Calculated properties

rSCAN gives bismuth phosphide (BiP) (space group C2/m, monoclinic) (under an applied pressure of 0.5 GPa) (remark: doubtful) a mean carrier speed at the Fermi energy of 10.15 10⁵ m/s.

DFT-r2SCAN predicts that Zn2AlNS2 (space group Cmc21) has an average electron effective mass of 0.23 m₀.

DFT-r2SCAN gives hafnium zirconium aluminum nitride (HfZrAl₂N₄) (space group R3m, rhombohedral) an average DOS within approximately ±0.2 eV of the Fermi level of 0.109 states/eV per atom.

DFT (LDA) gives TiMnAs (space group P-62m) (spins parallel) a magnetization M of 0.1 μ_B/atom.

DFT-PBEsol predicts that aluminum strontium niobium oxide (AlSr₂NbO₆) (space group I4/mmm, tetragonal) (P4/mmm ordering, 100% unlike pairs) has a configurational energy relative to the ordered P4/mmm structure containing 33% unlike pairs of -55.86 meV atom⁻¹.

DFT-PBEsol gives YZr₂Co₂ intermetallic (space group I4/mmm, tetragonal) an E_f of -0.2 eV atom⁻¹.

MACE-MPA-0 (machine-learned potential) predicts that SrMn2N3 (space group Cmcm) (-2.25% biaxial strain in the (010) plane, other dimensions held) has a ΔE vs. the undeformed cell of 7.440 meV atom⁻¹ and an average in-plane stress (σxx + σyy)/2 (tensile > 0) of -4.007 GPa.

DFT-r2SCAN predicts that Sc3TiN4 (space group P2/c) has an average DOS within approximately ±0.4 eV of the Fermi level of 0.216 states/eV per atom.

DFT-r2SCAN gives titanium platinum silicide (TiPtSi₂) (space group Pmmm, orthorhombic) (-2% [010] uniaxial strain) a theoretical band gap Eg of 0.0 eV.

HSE06+D3(BJ) gives Ti₂PtS₄Se₂ (space group Cm, monoclinic) a theoretical Eg^dir of 0.985 eV.

DFT-r2SCAN predicts that tantalum niobium molybdenum phosphide (Ta₂Nb₂MoP₅) (space group P6̄m2, hexagonal) (-1.5% [112̄0] uniaxial strain) has a lattice parameter along the a axis of 3.304 Å, a length of lattice vector c of 33.02 Å, a crystal density of 8.576 g cm⁻³, an average nearest-neighbor distance of 2.506 Å, a minimum distance from Ta to its nearest neighbors of 2.520 Å and a distance from Ta to its farthest first-shell neighbor of 2.535 Å.

r2SCAN+rVV10+SOC predicts that C₂₂H₁₂S₄ (space group P1̄, triclinic) (remark: doubtful: the cell isn't fully relaxed) has a theoretical Eg^dir of 1.727 eV.

DFT-HSE06 gives Sc₆Ru₃Pd₂ intermetallic (space group Immm, orthorhombic) a volume per atom of 18 Å3/atom.

PET-OMat-S (machine-learned potential) gives D022 VPd3 (space group I4/mmm) an E_f of -0.3 eV atom⁻¹.

DFT-PBEsol predicts that magnesium gold antimonide (MgAuSb) (space group F4̄3m, cubic) has a theoretical band gap Eg of 0.0 eV.

PET-OMat-S (machine-learned potential) predicts that scandium indium aluminum nitride (ScInAl₂N₄) (space group C2/m, monoclinic) (remark: without LO-TO splitting) has a top zone-centre optical mode of 631 1/cm.

DFT-PBEsol gives Ca2Pd3AgSn4 (space group P-4m2) an E_f of -0.6 eV atom⁻¹.

PET-OMAD-S (machine-learned potential) gives AuZn₃ intermetallic (space group Pmm2, orthorhombic) (with the lattice vectors of AuAg₃) a GH of 16.96 GPa, a VRH Young's modulus of 45.80 GPa, a νH of 0.350, a speed of sound (longitudinal, polycrystalline) of 2.743 km/s, a shear sound speed (polycrystalline) of 1.317 km/s and a θD from the mean sound velocity of 172.5 K.

LDA (VWN) predicts that Cu₂RhCo₄Ni intermetallic (space group P4/mmm, tetragonal) has an average DOS within approximately ±0.2 eV of the Fermi level of 1.378 states/eV per atom, a spin polarization ratio near the Fermi energy of -64.28 % and a largest atomic spin magnetic moment of 1.679 Bohr magnetons.

HLE16 predicts that Be2Zn3S3Te2 (space group R3m) (+1.8% shear strain between [0001] and [1-100]) has a theoretical band gap Eg of 1.7 eV.

r2SCAN+rVV10 gives silver scandium sulfide (AgScS₂) (space group P3m1, trigonal) an orientationally averaged effective hole mass (harmonic average) of 0.469 m₀.

DFT-r2SCAN gives CuSnAgIn intermetallic (space group Pmm2, orthorhombic) (remark: doubtful) a 589 nm reflectivity of 80.61 % and an optical constant n at 589 nm of 1.608.

HISS gives TiRh4Zn2Ge (space group I4mm) a theoretical band gap Eg of 0.0 eV.

HSE06+D3 gives GeF₄ (space group C2/c, monoclinic) (remark: doubtful: two programs disagree under rVV10) a volume per atom of 16 Å3/atom. As measured, GeF4 (I-43m) has a volume of 16.50 Å³/atom (diffraction).